Calculated properties

Calculations on LiC (space group Immm, orthorhombic) (ε_biax = -0.8% in the (001) plane) with LDA yield a volume of 11 Å³/atom. Experiment gives unstrained LiC (Immm) a volume of 11.99 Å³/atom (diffraction).

With EAM (force field), we obtain for NiPd (space group I41/amd) a bulk modulus of 157 GPa.